Calculated properties

In5AlN3Sb3 (P3m1) was studied in DFT-HSE06, where its computed electronic band gap equals 0.00 eV. Within SCAN+rVV10, Ti4Mo3 (R-3m) is found to have a DOS within ~0.2 eV of E_F of 1.538 states/eV per atom. Ni3Rh5 (#119) was studied in MACE-MPA-0 (machine-learned potential), where its volume equals 13.2 A^3/atom. Within r2SCAN+D3(BJ), AgC4N3 (#46) (remark: doubtful) is found to have an average electron effective mass of 3.51 m_e. Within DFT (LDA), MnCs2Br4 (#139) (remark: not the ground state) is found to have a m_h* (harmonic average over directions) of 0.513 m_e and a maximum local spin moment of 4.294 μB. Within MS2, CoPd2Hf (#123) is found to have a DOS within ~0.2 eV of E_F of 0.336 states/eV per atom, an average Fermi velocity of 3.492 10⁵ m/s, a spin polarization near E_F of -87.40 % and a maximum local spin moment of 1.203 μB. In3Al4AsBi6 (#160) (uniaxial [0001] strain of +0.8%) was studied in PET-OMat-S+D3(BJ) (machine-learned potential), where its volume equals 33.6 A^3/atom. Hf2Zr2C2SeS (P-6m2) (P-6m2 order with 32% unlike pairs) was studied in DFT-HSE06, where its computed electronic band gap equals 0.00 eV. Fe6ScGe4 (#166) (120-degree spin ordering) was studied in DFT (LDA), where its computed electronic band gap equals 0.00 eV. SnNiAu2 (#123) was studied in GAM, where its Debye temperature (elastic) equals 212.8 K. pyrite-type GeN2 (Pa-3) was studied in DFT-HSE06, where its lattice constant a equals 4.657 Å, its mass density equals 6.621 g/cm^3, its ⟨d_NN⟩ equals 1.628 Å, its shortest bond length from Ge to its first coordination sphere equals 2.001 Å and its first-shell Ge bond distance (max.) equals 2.001 Å. Experimentally, it has a = 4.67 Å. Within MN15-L, L12 Fe3Ga (Pm-3m) (-2.25% uniaxial strain along [111]) is found to have a magnetic moment of 1.93 μ_B/atom.